DFT results

## Pt1 Tc1 Ti2 (Fm-3m)
DFT (PBEsol) results
cell volume per atom: 14.7 Å³ per atom

## Ca1 Cu3 Li2 Y4 (P4/mmm)
r2SCAN meta-GGA results
cell volume per atom: 23.7 Å³ per atom

## Li1 S4 V1 Zn1 (I-4)
r2SCAN+rVV10 results
cell volume per atom: 21.6 Å³ per atom

## Al2 B10 Li1 Mg2 (P6/mmm)
r2SCAN meta-GGA results
cell volume per atom: 8.9 Å³ per atom

## Mo1 Pt1 Ti2 (Fm-3m)
r2SCAN meta-GGA results
cell volume per atom: 15.3 Å³ per atom

## LuCl3 (P63/m)
r2SCAN+rVV10 results
cell volume per atom: 24.1 Å³ per atom

## C1 F4 Mg1 Zr2 (R-3m)
r2SCAN+rVV10 results
cell volume per atom: 12.1 Å³ per atom

## Bi1 O3 Sb1 (Pna21)
r2SCAN meta-GGA results
cell volume per atom: 17.7 Å³ per atom

## Ga2 Sb2 Te5 (R3m)
r2SCAN+rVV10 results
cell volume per atom: 32.1 Å³ per atom

## BiBr3 (bismuth(III) bromide) (R-3)
HSE06+D3 results
cell volume per atom: 33.8 Å³ per atom
experimental value: BiBr3 (C2/m): volume 36.37 Å³/atom (diffraction)

## Cs2 Nb3 O12 Re1 (R3)
r2SCAN meta-GGA results
cell volume per atom: 16.0 Å³ per atom

## LaTiO3F (Cmc21)
r2SCAN meta-GGA results
cell volume per atom: 12.8 Å³ per atom

## Al20 N21 Ti36 (P3m1)
r2SCAN meta-GGA results
cell volume per atom: 12.8 Å³ per atom

## Mg1 O6 Pb2 U1 (R3)
r2SCAN meta-GGA results
cell volume per atom: 14.2 Å³ per atom

## In2Te5(I) (Cc)
r2SCAN+rVV10 results
cell volume per atom: 35.1 Å³ per atom
experimental value: In2Te5 (C2/c): volume 35.19 Å³/atom (diffraction)

## O2 Sc2 Se11 Ta4 (P-1)
r2SCAN+rVV10 results
cell volume per atom: 23.2 Å³ per atom